Calculated properties

BaFFe2LaO6Sr (P4/nmm, No. 129)
functional: r²SCAN+U
volume: 13.9 Å³ per atom

Cu7NiO8 (P4/mmm, No. 123)
functional: r²SCAN+U
volume: 10.0 Å³ per atom

Dy15F11H4O15 (Cm, No. 8)
functional: r²SCAN
volume: 12.8 Å³ per atom

Bi7In3IrO28Ta4Tl (P1, No. 1)
functional: HSE06
volume: 14.1 Å³ per atom

InMo3O6 (Cm, No. 8)
functional: r²SCAN
volume: 15.2 Å³ per atom

N8P4PbSn (Cm, No. 8)
functional: r²SCAN+rVV10
volume: 13.8 Å³ per atom

Ga3GeMgN5 (Cmc21, No. 36)
functional: r²SCAN
volume: 11.5 Å³ per atom

AcRbS2 (R-3m, No. 166)
functional: r²SCAN+rVV10
volume: 32.5 Å³ per atom

LaLiNdO6Sb (P-1, No. 2)
functional: r²SCAN
volume: 12.7 Å³ per atom

Ba8Cu12O25Y4 (Cmmm, No. 65)
functional: r²SCAN
volume: 14.3 Å³ per atom

BaLu2Se4 (Cmcm)
functional: r²SCAN
volume: 28.1 Å³ per atom
expt.: BaLu2Se4 (Pnma): volume = 27.54 Å³/atom (293 K, diffraction)

Li3AlSb2 (Cmce)
functional: r²SCAN+rVV10
volume: 22.4 Å³ per atom

Au2CuTi3 (Pmma, No. 51)
functional: r²SCAN
volume: 16.0 Å³ per atom

Al4Nb2Y (I4/mmm, No. 139)
functional: r²SCAN
volume: 18.5 Å³ per atom

Cu2MgSnTe4 (I-4, No. 82)
functional: r²SCAN
volume: 29.9 Å³ per atom

Hf2N2S2Sc (R-3m, No. 166)
functional: r²SCAN
volume: 15.4 Å³ per atom

C40 Si2W, spin-unpolarized
functional: r²SCAN
volume: 13.3 Å³ per atom
expt.: Si2W (I4/mmm): volume = 13.48 Å³/atom (diffraction)

AlO32Ti15 (I-4m2, No. 119)
functional: HSE06
volume: 11.2 Å³ per atom

AsBO3 (P213, No. 198)
functional: r²SCAN
volume: 22.4 Å³ per atom

Nb3Pd2Pt6Au (C2/m)
functional: r²SCAN
volume: 15.8 Å³ per atom

Hf2MgN4Ti (P4/mmm, No. 123)
functional: r²SCAN
volume: 10.8 Å³ per atom

Au4BaPt (P6/mmm, No. 191)
functional: r²SCAN
volume: 21.6 Å³ per atom

N11Y9 (P4/mmm, No. 123)
functional: r²SCAN
volume: 15.4 Å³ per atom

Bi2S5Sb4Se2Te4Zn2 (P-3m1, No. 164)
functional: r²SCAN+rVV10
volume: 27.3 Å³ per atom

ordered Hf0.5Zr0.5O2 (P-4m2, No. 115)
functional: r²SCAN+rVV10
volume: 11.1 Å³ per atom

B6N4O3 (P31m, No. 157)
functional: r²SCAN
volume: 9.6 Å³ per atom

K2S (Fm-3m)
functional: r²SCAN+rVV10
volume: 33.2 Å³ per atom
expt.: volume = 33.65 Å³/atom (diffraction)

SeSiTe (Cc, No. 9)
functional: r²SCAN+rVV10
volume: 29.5 Å³ per atom

TlCaSn2(SO4)6 (R3)
functional: r²SCANh
volume: 14.4 Å³ per atom

HfGe2 (Amm2)
functional: r²SCAN
volume: 18.0 Å³ per atom
expt.: HfGe2 (Cmcm): volume = 18.03 Å³/atom (diffraction)

O13Sb4W2 (P1, No. 1)
functional: r²SCANh
volume: 13.4 Å³ per atom

Ba2La2O5 (P-3m1)
functional: r²SCAN+rVV10
volume: 19.4 Å³ per atom